Formula & Space group & Case & Theory & Result & lab value \\
\hline
2H-copper aluminum oxide & P6$_3$/mmc & - & PET-OMAD-S (machine-learned potential) & volume per atom 9.9 Å³ per atom & volume = 9.99 Å³/atom (diffraction) \\
N$_6$Nb$_5$Zr & R32 & +4.5% biaxial strain in the (10-10) plane & r2SCAN meta-GGA & volume per atom 11.6 Å³ per atom & - \\
face-centered cubic titanium & - & - & r2SCAN meta-GGA & bulk modulus K 112 GPa & Ti (P63/mmc): bulk modulus = 106.4 GPa (300 K, isothermal) \\
KNi$_2$Se$_2$ & I4/mmm & +1.6% biaxial strain in the (001) plane & DFT (PBE) & volume per atom 20.8 Å³ per atom & unstrained KNi2Se2 (I4/mmm): volume = 20.49 Å³/atom (300 K, diffraction) \\